Computed values

Crystal & Space group & Case & Theory & Remark & Result & experimental value \\
\hline
Rh$_{9}$Sc$_{2}$La(1 0 0) slab & C2/m, monoclinic & film thickness 8.4 Å & DFT (PBEsol) & - & mean nearest-neighbour distance 2.590 Å; slab thickness between the outermost nuclei 6.655 Å; shortest nearest-neighbor distance 2.471 Å & - \\
ZrTi2C3 & I4/mmm & Si substituting for C (next to 2 Ti and 4 Zr), 1 in 15 & r2SCAN+SOC & - & DOS within ~0.4 eV of E$_{F}$ 0.154 states/eV per atom & - \\
Co$_{3}$FeGe(0 0 1) slab & Cmcm, orthorhombic & film thickness 4.0 Å & r2SCAN meta-GGA & doubtful & spin polarisation of the electronic states near the Fermi level -27.88 % & - \\
Au$_{2}$Ba$_{4}$AsP & P2/m, monoclinic & Si$_{\mathrm{P}}$, site fraction 1/4 & HSE03 & - & total spin moment m$_{s}$ of the cell 1 μB; maximum site-projected spin moment 0.219 μB & - \\
MgCN$_{2}$(1 1 0) slab & I$\bar{4}$2d, tetragonal & film thickness 15.8 Å & MS1 & doubtful: the cells may differ in a second way, such as a distortion that only some of them made, so their differences needn't come from the stated change & ionization energy 6.43 eV & - \\
Hf2ZrNiPd3As4 & Cm & - & HSE06 hybrid DFT & - & ΔE$_{mix}$ vs. I$\bar{4}$2m Hf$_{2}$ZrNi$_{4}$As$_{4}$ and I$\bar{4}$2m Hf$_{2}$ZrPd$_{4}$As$_{4}$ 2.877 meV atom⁻¹ & - \\
V$_{4}$C$_{2}$Si & Cmcm, orthorhombic & neutral Vac$_{\mathrm{V}}$ (3-fold site), periodic cell with 42 atoms & HSE06 hybrid DFT & - & DOS within ~0.4 eV of E$_{F}$ 0.395 states/eV per atom & - \\
PdBaGe$_{3}$(1 0 0) slab & I4mm, tetragonal & film thickness 6.8 Å & DFT (PBEsol) & - & WF 3.68 eV & - \\
Sr2CaSnTe4 & P2/m & Al substituting for Sn, 1 in 4 & PBEsol+SOC & - & total spin moment m$_{s}$ of the cell 0.991 μB; maximum site-projected spin moment 0.176 μB; maximum on-site orbital magnetic moment (absolute value) 0.004 μB & - \\
L12 Cu$_{3}$Au & Pm$\bar{3}$m, cubic & - & EAM (force field) & - & average volume per atom 13.2 Å³ per atom & volume = 13.08 Å³/atom (diffraction) \\
GdTe$_{3}$ & - & I$_{\mathrm{Te}}$ (6-fold site) in a sheet, site fraction 1/24 & HISS & doubtful & WF 5.11 eV & - \\
LaNi2Ga & P63/mmc & (10-10) surface, 14.4 Å film & HSE06 hybrid DFT & - & computed electronic band gap 0.00 eV & - \\
CaSiN$_{2}$(1 1 0) slab & I$\bar{4}$2d, tetragonal & film thickness 3.7 Å & r2SCAN+D3(BJ)-ATM & - & ionization energy 4.35 eV & - \\
HfTa2Si2 & P4/mbm & - & r2SCAN meta-GGA & - & ρ 12.21 g/cc; mean nearest-neighbour distance 2.558 Å; length of lattice vector a 6.823 Å; c 3.484 Å; average distance between Hf and its 4 nearest neighbours 2.696 Å & - \\
L12 FeNi$_{3}$ & Pm$\bar{3}$m, cubic & - & DFT-LDA & - & DOS within ~0.4 eV of E$_{F}$ 1.031 states/eV per atom; spin polarisation of the electronic states near the Fermi level -54.62 %; maximum site-projected spin moment 2.735 μB & ordered moment = 3 μB (for Fe, ordered alloy, approximate value, neutron scattering) \\
Sc3TaNb2C6 & C2/m & (010) surface, 14.3 Å film & rev-vdW-DF2 & - & WF 3.99 eV & - \\